Computed values

According to RPBE, the (010) surface of HfTiSi2 (hafnium titanium silicide) in Pmc21 (5.1 Å film) has a density of electronic states g(E) within roughly 0.2 eV on either side of the Fermi level of 1.115 states/eV per atom. According to WC, a Mn-for-Fe substitution in ε-FeSi in P213 (25% Mn) has a calculated energy of the lowest unoccupied state relative to the highest occupied state of 0.000 eV. According to PBEsol, an In-for-Ti substitution in TiO2 (titanium oxide) in I41/amd (under +2.4% of biaxial strain in the (001) plane, 1 in 8) has a calculated maximum gap around the Fermi energy of 3.483 eV and a calculated energy of the lowest unoccupied state relative to the highest occupied state of 0.000 eV. Experiment gives undoped TiO2 (phase not stated) a band gap of 3.2 eV. According to vdW-DF-cx, a free-standing 2D crystal of Zr2WTiSe8 (zirconium tungsten titanium selenide) in P2/m (1 layer) (remark: doubtful: it includes the strain energy of another functional's geometry) has a formation enthalpy of -0.95 eV/atom. According to PBE, a neutral Al monovacancy (next to 2 Ag and 4 Al) in Hf4AuAgAl6 intermetallic in C2/m (36-atom cell) has a density of electronic states g(E) within roughly 0.4 eV on either side of the Fermi level of 0.724 states/eV per atom. According to LDA, δ-MoN in P63mc has a density of electronic states g(E) within roughly 0.4 eV on either side of the Fermi level of 0.398 states/eV per atom. At the r2SCAN level, the (110) surface of Cl1 Cs1 F1 Rb1 in P4mm (12.6 Å film) shows a CBM depth below vacuum of 0.76 eV. At the PBE level, In2Ga2AsSb3 in R3m shows a density of electronic states g(E) within roughly 0.4 eV on either side of the Fermi level of 0.094 states/eV per atom. At the PBE+D3(BJ) level, Sb substituting for Mo in NbMoS4 in P-6m2 (1 in 4) (remark: doubtful) shows a density of electronic states g(E) within roughly 0.4 eV on either side of the Fermi level of 0.486 states/eV per atom. At the r2SCAN level, a neutral Mo monovacancy in MoB2 (molybdenum boride) in P63/mmc (48-atom cell) shows a mean radial shift ⟨Δr⟩ of the defect's first neighbours (negative if inward) of -0.041 Å and a largest host-atom relaxation distance of 0.083 Å. At the r2SCAN level, the (110) surface of InAl2N3 (indium aluminum nitride) in Cmc21 (9.8 Å film) shows a valence band maximum below the vacuum level of 5.53 eV. At the r2SCAN+D3(BJ) level, PdTiMoS6 (palladium titanium molybdenum sulfide) in Cm shows a density of electronic states g(E) within roughly 0.4 eV on either side of the Fermi level of 0.210 states/eV per atom. At the r2SCAN+D3(BJ) level, Hf1 Se4 Te2 Ti1 Zr1 in Cm shows a D_calc of 6.251 g/cm3, an average nearest-neighbor distance of 2.652 Å, a lattice parameter a of 14.40 Å, a unit cell dimension b of 3.766 Å, a c-axis lattice parameter of 9.094 Å and a β angle of the conventional unit cell of 106.8 deg. At the r2SCAN+rVV10 level, a free-standing 2D crystal of Hf1 Si1 Te1 (under +0.5% of biaxial strain in its plane) (remark: doubtful) shows a density of electronic states g(E) within roughly 0.4 eV on either side of the Fermi level of 0.243 states/eV per atom. At the PBEsol level, the (001) surface of rock-salt RbCl (6.5 Å film) shows a CBM depth below vacuum of 1.23 eV. In experiments on RbCl (Fm-3m), the electron affinity is 0.5 eV (film, photoelectric yield with synchrotron radiation). At the PBEsol level, a S-for-Cl substitution in Cl1 N1 Pt2 in P-4m2 (1 in 8) shows a lattice parameter a of 3.049 Å, a c-axis lattice parameter of 6.422 Å, a ⟨d_NN⟩ (dopant site, 4-fold coordination) of 2.343 Å and a change in cell volume per atom of -0.552 %. According to vdW-DF-cx, HfZrTiN3 (hafnium zirconium titanium nitride) in C2 has a density of electronic states g(E) within roughly 0.4 eV on either side of the Fermi level of 0.378 states/eV per atom. According to PBE+D4, the (100) surface of Au3Bi intermetallic in Pmmn (7.0 Å film) has a work function φ of 4.53 eV. According to optB86b-vdW, the (0001) surface of hematite (Fe2O3) (8.8 Å film) (remark: doubtful: it includes the strain energy of another functional's geometry) has a surface formation energy of 0.65 J m⁻². Measurements on Fe2O3 (R-3c) find a mean surface energy of 1.35 J/m² (300 K). At the MACE-MPA-0 (machine-learned potential) level, a free-standing 2D crystal of Ga2 In4 S3 Se3 shows a ΔE_mix vs. isostructural 2D In2SeS and 2D Ga2SeS of 9.063 meV/atom. According to LDA, the (100) surface of TiPdSi2 (titanium palladium silicide) in Pmn21 (3.9 Å film) has a work function φ of 4.74 eV. At the PBE level, the (100) surface of LiBe2PbGe (lithium beryllium lead germanide) in P4/nmm (7.9 Å film) shows a calculated band gap of 0.00 eV. According to PBEsol, the (010) surface of Al2 As2 B1 Ga1 Sb2 in Cm (10.0 Å film) has an average nearest-neighbor distance of 2.310 Å, a slab thickness between the outermost nuclei of 9.120 Å and a minimum distance between any two atoms of 2.028 Å. At the LDA level, Bi substituting for Te (next to 1 Mo and 2 W) in W3MoSe4Te4 in Pmm2 (1 in 8) (remark: doubtful: it includes the strain energy of another functional's geometry) shows a substitution energy E_sub of 1.54 eV. At the WC level, a Bi-for-Si substitution in wurtzite SiC (1 in 18) (remark: doubtful: it includes the strain energy of another functional's geometry) shows a substitution energy E_sub of 6.56 eV. According to LDA, zinc-blende GaSb has an atomic volume of 27.8 Å3/atom. At the r2SCAN level, a Mg-for-Ag substitution in rock-salt AgCl in Fm-3m (12.5% Mg) shows a lattice parameter a of 5.577 Å, a ⟨d_NN⟩ (dopant site, 6-fold coordination) of 2.534 Å and a change in cell volume per atom of 1.952 %. According to LDA, the (110) surface of cubic AlAs (6.1 Å film) (remark: doubtful: it includes the strain energy of another functional's geometry) has a surface formation energy of 0.95 J m⁻². According to r2SCAN, the (001) surface of TiAl2 intermetallic in Cmcm (5.6 Å film) (remark: doubtful: it includes the strain energy of another functional's geometry) has a surface formation energy of 1.82 J m⁻². According to PBE, a free-standing 2D crystal of PbBr2 (lead bromide) in P-3m1 (2 layers) has a calculated band gap of 2.64 eV. Measurements on bulk PbBr2 (Pnma) find an optical gap of 3.97 eV (8 K, polarized reflectance). At the PBEsol level, the (10-10) surface of L11 NiCu in R-3m (5.0 Å film) shows a surface formation energy of 2.36 J m⁻². At the HSE06@PBE level, the (001) surface of HfGeO4 in I41/a (5.2 Å film) shows a CBM depth below vacuum of 3.43 eV.